First-principles data

According to PBEsol, FeTe [Fm-3m, no. 225] (remark: not the ground state) has a volume of 18.9 Å³/atom. As measured, FeTe (P63/mmc) has a volume of 17.67 Å³/atom (diffraction).
According to r2SCAN+D3(BJ)-ATM, Na [Im-3m] (-2.25% biaxial strain in the (111) plane) (remark: doubtful: the k-mesh, or the interpolation on it, may be too coarse) has a volume of 35.3 Å³/atom. In experiments on unstrained Na (Im-3m), the volume is 39.49 Å³/atom (293 K, diffraction).
At the SevenNet-l3i5 (machine-learned potential) level, ordered Al0.5In0.25Ga0.25 [P4/mmm, no. 123] shows a volume of 19.6 Å³/atom.
At the optB88-vdW level, Ti6HfAl [P-6m2] shows a volume of 17.5 Å³/atom.
At the PET-OMAD-S+D3(BJ) (machine-learned potential) level, ordered MgS0.5Se0.5 [I-42d, no. 122] (-1% equibiaxial strain in (001)) shows a volume of 23.4 Å³/atom.
According to PET-MAD-S 1.6 (machine-learned potential), Mg2ZnAs2 [P3m1] (-0.75% biaxial strain in the (0001) plane) has a volume of 19.9 Å³/atom.
According to PBEsol, ordered Hf1.5Ti0.5Rh [P4/mmm, no. 123] has a volume of 17.5 Å³/atom.
According to LDA, AcSr2NaTeSe3 [Pm, no. 6] has a volume of 30.1 Å³/atom.
At the PBEsol level, Ca4TeSeF4 [Cmmm, no. 65] shows a volume of 18.1 Å³/atom.
At the r2SCAN+D3(BJ) level, ordered In0.5Ga0.5S0.5Se0.5 [P3m1, no. 156] (+1.5% equibiaxial strain in (0001)) shows a volume of 25.8 Å³/atom.
At the HSE06 level, MgBa2O3 [Immm, no. 71] (remark: doubtful: two programs disagree under PBEsol) shows a volume of 16.9 Å³/atom.
According to HSE06, MgRuGa [Pmmm] (+0.8% biaxial strain in the (100) plane) has a volume of 18.1 Å³/atom.
According to PET-OMat-S (machine-learned potential), In2FeSi [P6_3/mmc, no. 194] (remark: doubtful: it relaxed to a cell whose proportions differ from the given one's by over 8%) has a volume of 17.7 Å³/atom.
At the r2SCAN level, Sn3PbTe3Se [Amm2, no. 38] shows a volume of 32.1 Å³/atom.
According to r2SCAN, SnSc2PbO6 [R3, no. 146] has a volume of 13.1 Å³/atom.
At the AM05 level, RhPt3 [Cmmm, no. 65] shows a volume of 14.5 Å³/atom.
At the PBEsol level, MgSr4Ba [P4/mmm, no. 123] shows a volume of 47.8 Å³/atom.
At the SevenNet-0 (machine-learned potential) level, NaCO3 [R-3c, no. 167] shows a volume of 13.6 Å³/atom.
At the LDA level, InTlNa2Br4 [P2/m, no. 10] (+1.5% [100] uniaxial strain) shows a volume of 28.8 Å³/atom.
According to PET-OMAD-S (machine-learned potential), PbGeP2 [I-42d] has a volume of 23.5 Å³/atom.
According to PET-MAD-S 1.6 (machine-learned potential), Ni2LaCaSi4 [Amm2, no. 38] (at 6 gigapascals) has a volume of 16.3 Å³/atom.
At the HSE06 level, MoFeLaC2 [I-4m2, no. 119] shows a volume of 13.4 Å³/atom.
At the GAM level, Pb2SeTe [C2/m] shows a volume of 35.5 Å³/atom.
At the MACE-MPA-0 (machine-learned potential) level, CuCo [P6_3/mmc, no. 194] shows a volume of 11.5 Å³/atom.
At the SevenNet-l3i5+D3(BJ) (machine-learned potential) level, BiNO2F6 [Cmmm, no. 65] (at 3 gigapascals) shows a volume of 13.2 Å³/atom.
At the PET-OMat-S (machine-learned potential) level, CdAs2 [I4_122, no. 98] (-2.25% [110] uniaxial strain) shows a volume of 26.3 Å³/atom.
At the PET-OMat-S (machine-learned potential) level, Ti2NbV2Fe [C2/m] shows a volume of 15.3 Å³/atom.
According to HSE06, ordered In0.8Al0.2P0.2As0.8 [Imm2, no. 44] (+3% [100] uniaxial strain) has a volume of 27.1 Å³/atom.
According to PBEsol, ordered InP0.25As0.75 [Amm2, no. 38] has a volume of 27.5 Å³/atom.
At the r2SCAN level, HfV2Rh9 [P-3m1] (+0.8% biaxial strain in the (0001) plane) shows a volume of 14.1 Å³/atom.
According to HSE06, ordered ZnSn0.5Ge0.5P2 [I-4, no. 82] has a volume of 21.4 Å³/atom.
At the rev-vdW-DF2 level, WTaS3Te [P3m1, no. 156] shows a volume of 20.5 Å³/atom.